First-principles data

Q: What does r²SCAN+D3(BJ) give for Ta2Te3 (C2/m) (-0.5% uniaxial strain along [010])?
A: The a-axis lattice constant is 14.62 angstrom, the lattice parameter b is 3.499 angstrom, the unit-cell parameter c is 12.24 angstrom, the mass density is 9.431 g cm⁻³, the average nearest-neighbor distance ⟨dNN⟩ is 2.799 angstrom and the shortest center-to-vertex distance in the Te coordination polyhedron is 2.776 angstrom.
When Ta2Te3 (C2/m) is measured, b = 3.5, c = 12.237 Å (powder, Guinier X-ray diffraction, on the paper's own axes).

Task: estimate the DFT (PBEsol) result for As1 Na1 Sn1 (P6_3mc).
Answer: computed direct gap Eg,dir 0.540 eV
In experiments on As1 Na1 Sn1 (P63mc), the smallest direct gap is 0.76 eV (powder, diffuse reflectance).

Q: What does DD-RSH-CAM give for Ge1 O3 Si1 (P2/c)?
A: The computed direct gap Eg,dir is 5.677 eV.

Task: estimate the r2SCAN meta-GGA result for Co1 Ga1 Ru1 Zr1 (P4/nmm) (remark: doubtful: it includes the strain energy of another functional's geometry).
Answer: energy per atom referenced to the F-43m atomic arrangement -18.32 meV atom⁻¹